Calculated properties

Calculations on La$_{2}$Pd$_{4}$Ge$_{3}$P in #115 with r2SCAN yield a reflectivity (450 nm) of 42 %, a reflectivity (550 nm) of 48 %, a reflectivity (633 nm) of 47 % and a reflectivity (650 nm) of 47 %.
Calculations on MgPd$_{6}$Sn in #123 with r2SCAN yield an average Bader volume of Mg of 5.5 Å³, an average Bader volume of Pd of 17.4 Å³ and an average Bader volume of Sn of 15.2 Å³.
With HSE06, we obtain for CuNbO$_{3}$F in #2 a max abs(m) in Cu atomic spheres of 0.77 μ_B and a max abs(m) in O atomic spheres of 0.11 μ_B.
Calculations on C14H14N4O4 in P-1 with r2SCAN+rVV10 yield an atomic volume of 9.0 Å^3/atom. Experimentally, it has a volume of 9.93 Å³/atom (298 K, diffraction).
Calculations on NaNbO3 in Pna21 with r2SCAN yield a Nb 4d electron count per atom (filled states) of 2.5, an occupied Nb 4d band center relative to the valence band maximum of -3.49 eV, an O 2p electron count per atom (filled states) of 4.9 and an occupied O 2p band center relative to the valence band maximum of -2.05 eV.
Calculations on Y$_{2}$Ag$_{2}$Sn in #127 with r2SCAN yield a partial DOS of Y 4d states at E$_{F}$ per eV and Y atom of 0.72, a partial DOS of Ag 4d states at E$_{F}$ per eV and Ag atom of 0.036, a partial DOS of Sn 5s states at E$_{F}$ per eV and Sn atom of 0.019 and a partial DOS of Sn 5p states at E$_{F}$ per eV and Sn atom of 0.32.
Calculations on TlLu(SeO4)2 in P-3m1 with r2SCAN yield a calculated E$_{gap}$ of 4.70 eV.
With HSE06, we obtain for SmMnSbO in P4/nmm (remark: 4f levels left out) a calculated E$_{gap}$ of 1.01 eV.